Simulation summary

SnZnAg2O4 [P-3m1, No. 164] by PBEsol => volume 14 Å3/atom
AlBiS3 [R3c, No. 161], pressurized to 0.5 GPa by PBEsol => lowest optical-branch frequency at the BZ center (negative for an imaginary mode) 63.52 cm^-1, mean clamped-ion dielectric constant 10.80
Zn4GeSiO8 [I-4, No. 82] by PBEsol => ΔH_f -1.8 eV atom⁻¹
cubic ZrBaO3 [Pm-3m, No. 221], starting from the P4mm structure by PBEsol => lowest optical-branch frequency at the BZ center (negative for an imaginary mode) 88.59 cm^-1, mean clamped-ion dielectric constant 4.934, static refractive index n(0) averaged over directions 2.221, double refraction (n_e − n_o) 0.000 [measured: electronic permittivity = 4]
Ta2NbRu3 [P4/mmm] by PBEsol => ΔH_f -0.3 eV atom⁻¹
ordered Mg0.5Zn0.5O [R-3m, No. 166], under uniaxial strain of -0.5% in the [11-20] direction by HSE06+D3(BJ) => calculated band gap 4.0 eV [measured: Mg0.5Zn0.5O (alloy, P63mc): band gap = 4.5 eV (film)]
Co3PbN [Pm-3m] by PBE (remark: doubtful) => ΔH_f 0.3 eV atom⁻¹
Ge2Sc2Te5 [P-3m1, No. 164] by PBE => calculated band gap 0.7 eV
vacancy-ordered double perovskite SnCs2I6, under uniaxial strain of -2.25% in the [111] direction by HSE06@PBE => calculated band gap 0.9 eV
NiCoGeSi [P21/m, No. 11] by PET-OMat-S (machine-learned potential) => lowest optical-branch frequency at the BZ center (negative for an imaginary mode) 117.6 cm^-1
hcp Sn [P63/mmc] by SevenNet-0 (machine-learned potential) => volume 28 Å3/atom [measured: Sn (I41/amd): volume = 27.06 Å³/atom (298 K, diffraction)]
In3PAsBi [Pm, No. 6], -1.6% (001) biaxial strain by r2SCAN => calculated band gap 0.0 eV
spinel CdAl2O4 [Fd-3m], -0.8% uniaxial strain along [001] by PBEsol => strain energy 0.258 meV atom⁻¹, longitudinal stress in uniaxial tension (+) or compression (−) -0.891 GPa
tr3-CaSi2, initial space group R-3m, form 1 by PBEsol+D3(BJ) => ΔH_f -0.5 eV atom⁻¹ [measured: CaSi2 (C12, R-3m): formation enthalpy = -151 kJ/mol (298 K)]
Cs2AgCrCl6 [P-3m1], +2% uniaxial strain along [11-20] by r2SCAN => maximum local spin moment 2.832 Bohr magnetons
LuLaO3 [P3m1, No. 156], -1.6% (0001) biaxial strain by PBEsol => mean in-plane stress (negative in compression) -4.729 GPa